DFT results

wurtzite ZnO (P63mc), -2% biaxial strain in the (10-10) plane by Tersoff (force field) (remark: without LO-TO splitting) => highest optical phonon frequency at Γ 715 cm-1; vs measured: unstrained ZnO (P63mc): highest zone-centre phonon = 551.7 cm⁻¹ (single crystal, 10 K, inelastic neutron scattering)
Cd2ZnO3 (Cc), at 5 GPa by r2SCAN meta-GGA => mean atomic volume 14.0 Å³ per atom
Y2LaNi (P4mm) by HSE06 hybrid DFT => D(E) averaged from about 0.2 eV below to about 0.2 eV above EF 1.178 states/eV per atom, average band velocity magnitude at EF 3.001 10⁵ m/s
Ba2SnI6 (C2/m) by rVV10 => bulk modulus 16 GPa